Calculated properties

| Formula | Space group | Functional | Remark | Magnetization M [μB/atom] | expt. |
|---|---|---|---|---|---|
| calcite-type iron carbonate | - | PBE+U | in its own antiferromagnetic order | 0.00 | - |
| orthoferrite SmFeO3 | Pnma | PBEsol | in its own antiferromagnetic order; 4f moments left out | 0.00 | saturation moment per atom = 0.0082 μB (orthoferrite, in a saturating field, weak ferromagnetic moment of canted antiferromagnet) |
| Magnéli phase tetratitanium heptoxide | - | optB88-vdW | - | 0.07 | - |
| nickel phosphorus trisulfide | C2/m | HSEsol | in its own antiferromagnetic order | 0.00 | - |
| A15 Nb3Pb | Pm-3n | SCAN | - | 0.00 | - |
| EuZnGeS4 | Fddd | PBEsol | in its own antiferromagnetic order | 0.00 | - |
| Cu3Au-type CrPt3 | - | r²SCAN+D3 | - | 0.73 | saturation moment per atom = 0.545 μB (Cu3Au type, 0 K, ordered state) |
| rutile ruthenium(IV) oxide | - | revPBE+D3 | - | 0.00 | - |
| D022 VPt3 | - | PBE+D3 | in its own antiferromagnetic order | 0.00 | saturation moment per atom = 0.025 μB (4.2 K, high-field magnetization to 150 kOe) |
| YCrO4 | I41/amd | r²SCAN+D3 | D3 may have made this false | 0.17 | - |
| Heusler Co2TiAl | Fm-3m | PBE0 | in its own antiferromagnetic order | 0.00 | saturation moment per atom = 0.177 μB (at 4.2 or 5 K) |
| 9R-barium ruthenate | - | rVV10 | in its own antiferromagnetic order | 0.00 | BaRuO3 (3C cubic perovskite, Pm-3m): saturation moment per atom = 0.16 μB |